Calculated properties

r2SCAN+rVV10 run on HfSe2 in P63/mmc finished: atomic volume = 25.3 Å³ per atom
SevenNet-0 (machine-learned potential) run on MgHg2S2Se in P3m1 finished: atomic volume = 26.9 Å³ per atom
DFT-PBEsol run on Sn2Ge3Si3 in Cm finished: atomic volume = 24.3 Å³ per atom
MACE-MPA-0+D3(BJ) (machine-learned potential) run on Zn₅HgS₆ in P3m1 finished: atomic volume = 20.5 Å³ per atom
AM05 run on rocksalt hafnium nitride finished: atomic volume = 11.4 Å³ per atom; vs measured: volume = 11.53 Å³/atom (diffraction)
PET-OMat-S (machine-learned potential) run on Co₂Mn₆CN in P4/mmm finished: atomic volume = 10.9 Å³ per atom
revPBE run on LuAlO₃ in P3m1 finished: atomic volume = 12.5 Å³ per atom
PET-OMat-S (machine-learned potential) run on LiSbS₂ in Pmmm finished: atomic volume = 23.0 Å³ per atom
PBE+D3(BJ) run on HfZrS4 in P-3m1, +2.4% biaxial strain in the (0001) plane finished: atomic volume = 22.5 Å³ per atom
DFT-PBEsol run on Ni₂ErB₂C in I4/mmm finished: atomic volume = 10.5 Å³ per atom
PET-OMat-S (machine-learned potential) run on TlMnNi₂ in Fm3̄m finished: atomic volume = 14.3 Å³ per atom
MACE-MPA-0+D3(BJ) (machine-learned potential) run on ZrSSe in P3m1 finished: atomic volume = 23.4 Å³ per atom